Calculated properties

r²SCAN run on D022 NbAl3 finished: DOS near EF (about ±0.2 eV) = 0.114 states/eV per atom, direction-averaged Drude plasma frequency = 1.623 eV, ab-plane unscreened plasma frequency = 1.606 eV, Drude plasma energy ħω_p along the c axis = 1.658 eV, direction-averaged ρλ = 78.30 10⁻¹⁶ Ω m², in-plane ρ0 × λ (⊥ c) = 82.23 10⁻¹⁶ Ω m²
r²SCAN run on 1T-LiTiS2 in P-3m1, #164 finished: DOS near EF (about ±0.2 eV) = 0.534 states/eV per atom, mean Fermi speed = 3.590 10⁵ m/s, direction-averaged Drude plasma frequency = 3.728 eV, ab-plane unscreened plasma frequency = 4.431 eV, Drude plasma energy ħω_p along the c axis = 1.563 eV, direction-averaged ρλ = 14.73 10⁻¹⁶ Ω m²
LDA run on LaCuAs2 in P4/nmm, #129 finished: DOS near EF (about ±0.2 eV) = 0.251 states/eV per atom
PBEsol run on BaSn in Cmcm finished: DOS near EF (about ±0.2 eV) = 0.393 states/eV per atom, mean Fermi speed = 3.378 10⁵ m/s, direction-averaged Drude plasma frequency = 1.838 eV, direction-averaged ρλ = 61.18 10⁻¹⁶ Ω m²
PBEsol run on AlB2-type ScB2 finished: DOS near EF (about ±0.2 eV) = 0.307 states/eV per atom, mean Fermi speed = 6.080 10⁵ m/s, Hill shear modulus = 202.4 GPa, Hill Young's modulus EH = 454.3 GPa, elastic constant C11 = 512.4 GPa, elastic constant C12 = 50.41 GPa; vs experiment: Young's modulus 480 GPa (experiment quoted from Levchenko et al.)
PBE run on CaPd2Si2 in I4/mmm, #139, cell parameters taken from CaPd2As2 finished: DOS near EF (about ±0.2 eV) = 0.534 states/eV per atom
r2SCAN+rVV10 run on CuNi2Si in Fm-3m, #225 finished: DOS near EF (about ±0.2 eV) = 0.496 states/eV per atom, mean Fermi speed = 6.330 10⁵ m/s
LDA run on YTe in P-6m2, #187, cell parameters taken from ZrTe finished: DOS near EF (about ±0.2 eV) = 1.211 states/eV per atom, mean Fermi speed = 2.857 10⁵ m/s
PBE run on NiAs-type AuSn, (11-20)-plane biaxial strain: -1.6% finished: DOS near EF (about ±0.2 eV) = 0.328 states/eV per atom, mean Fermi speed = 11.35 10⁵ m/s, energy difference ΔE with respect to the unstrained lattice = 3.940 meV per atom, ⟨σ∥⟩ (tension positive) = -1.751 GPa
PBE+D3(BJ) run on β-LiAl in Fd-3m, #227 finished: DOS near EF (about ±0.2 eV) = 0.170 states/eV per atom, mean Fermi speed = 5.443 10⁵ m/s
PBEsol run on HfVNbN3 in I4mm, on the lattice of HfTiNbN3 finished: DOS near EF (about ±0.2 eV) = 0.552 states/eV per atom, direction-averaged Drude plasma frequency = 6.456 eV, ab-plane unscreened plasma frequency = 7.856 eV, Drude plasma energy ħω_p along the c axis = 1.276 eV, direction-averaged ρλ = 7.014 10⁻¹⁶ Ω m², in-plane ρ0 × λ (⊥ c) = 4.749 10⁻¹⁶ Ω m²
PBEsol run on CoPtAgAl3 in P4mm, on the lattice of CoPtNiAl3 finished: DOS near EF (about ±0.2 eV) = 0.364 states/eV per atom, spin polarisation in the vicinity of the Fermi level = 1.47 %, largest on-site spin moment = 0.493 μB